First-principles data

Within r2SCAN, RhPtSbO6 in P-31c is found to have a gap slope with pressure of 13.3 meV/GPa, a computed gap slope with log volume of -2.68 eV, a computed least direct gap slope with log volume of -2.63 eV and a hydrostatic bulk modulus of 202 GPa.
Within r2SCAN, zinc beryllium sulfide (ZnBeS2) in Pmn2_1 is found to have a gap slope with pressure of -34.0 meV/GPa, a computed gap slope with log volume of 2.93 eV, a computed least direct gap slope with log volume of 2.75 eV and a hydrostatic bulk modulus of 86.3 GPa.
HfGeS3 in Pnma was studied in r2SCAN+rVV10, where its gap slope with pressure equals -67.5 meV/GPa, its computed gap slope with log volume equals 1.64 eV, its computed least direct gap slope with log volume equals 1.56 eV and its hydrostatic bulk modulus equals 24.3 GPa.
platinum vanadium sulfide (Pt3V2S8) in Pbam was studied in r2SCAN, where its gap slope with pressure equals -41.9 meV/GPa, its computed gap slope with log volume equals 1.47 eV, its computed least direct gap slope with log volume equals 1.17 eV and its hydrostatic bulk modulus equals 35.0 GPa.
alpha-PbCl2-type MnF2 was studied in r2SCAN+U, where its gap slope with pressure equals 55.8 meV/GPa, its computed gap slope with log volume equals -4.44 eV, its computed least direct gap slope with log volume equals -4.54 eV, its log moment slope with log volume equals 0.07 and its hydrostatic bulk modulus equals 79.6 GPa. Measurements on MnF2 (P42/mnm) find a bulk modulus of 88 GPa.
Within r2SCAN+rVV10, Tl2HgSnTe4 in I-42m is found to have a gap slope with pressure of -195 meV/GPa, a computed gap slope with log volume of 5.18 eV, a computed least direct gap slope with log volume of 3.95 eV and a hydrostatic bulk modulus of 26.6 GPa.
Within r2SCAN+rVV10, Mg2P2Se6 in C2/m is found to have a gap slope with pressure of -57.7 meV/GPa, a computed gap slope with log volume of 1.34 eV, a computed least direct gap slope with log volume of 1.26 eV and a hydrostatic bulk modulus of 23.3 GPa.
lithium thorium fluoride (LiThF5) in I4_1/a was studied in r2SCAN, where its gap slope with pressure equals 43.2 meV/GPa, its computed gap slope with log volume equals -3.56 eV, its computed least direct gap slope with log volume equals -3.40 eV and its hydrostatic bulk modulus equals 82.6 GPa.